First-principles data

In experiments on KH3Se2O6 (Pbcn), the formation enthalpy is -1329.1 kJ/mol (polycrystal, 298.15 K, solution calorimetry). With r2SCAN0, we obtain for orthorhombic potassium trihydrogen selenite (space group Pbcn) a formation energy of -1.1 eV/atom.

As measured, PtSn (P63/mmc) has a formation enthalpy of -117.2 kJ/mol (298 K, direct calorimetry). Calculations on NiAs-type PtSn (space group P63/mmc) with AM05 yield a formation energy of -0.6 eV/atom.

Calculations on monoclinic InKSe$_2$ (space group C2/c) with rev-vdW-DF2 yield a formation energy of -0.9 eV/atom.

When As2Te3 (C2/m) is measured, the formation enthalpy is -9 kcal/mol (298 K). With BEEF-vdW, we obtain for monoclinic arsenic(III) telluride a formation energy of 0.0 eV/atom.

With r2SCAN, we obtain for trigonal Bi$_2$Cl$_3$Cs$_3$I$_6$ (space group P$\bar{3}$m1) a formation energy of -1.3 eV/atom.

Calculations on hexagonal Ge$_3$Zr$_5$ (space group P6$_3$/mcm) with PBE yield a formation energy of -0.8 eV/atom.

Calculations on orthorhombic chromium carbonyl (space group Pnma) with r2SCAN+D4 yield a formation energy of -0.8 eV/atom.

Measurements on SiP (Cmc21) find a formation enthalpy of -15 kcal/mol. Calculations on orthorhombic silicon monophosphide with r2SCAN-L yield a formation energy of -0.2 eV/atom.

Calculations on Tm2S3 (space group Ia-3) with OFR2 yield a formation energy of -2.2 eV/atom.

When AgGaS2 (I-42d) is measured, the formation enthalpy is -302.8 kJ/mol (298 K, EMF). With r2SCAN+rVV10, we obtain for tetragonal AGS a formation energy of -0.6 eV/atom.

Calculations on L21 AlCu$_2$Mn with AM05 yield a formation energy of -0.1 eV/atom.

When La2S3 (Pnma) is measured, the formation enthalpy is -1184 kJ/mol. With SCAN, we obtain for orthorhombic lanthanum(III) sulfide (space group Pnma) a formation energy of -2.5 eV/atom.

In experiments on NiSi (Pnma), the formation enthalpy is -83.9 kJ/mol (298 K). With B3LYP, we obtain for orthorhombic nickel monosilicide (space group Pnma) a formation energy of -0.4 eV/atom.

Calculations on Cr3Si-type AlMo$_3$ with HSE06 yield a formation energy of -0.3 eV/atom.

With LDA, we obtain for orthorhombic NaO$_6$ScSe$_2$ (space group Pnma) a formation energy of -2.0 eV/atom.

Calculations on gillespite I (BaFeO$_{10}$Si$_4$) with HSEsol yield a formation energy of -2.9 eV/atom.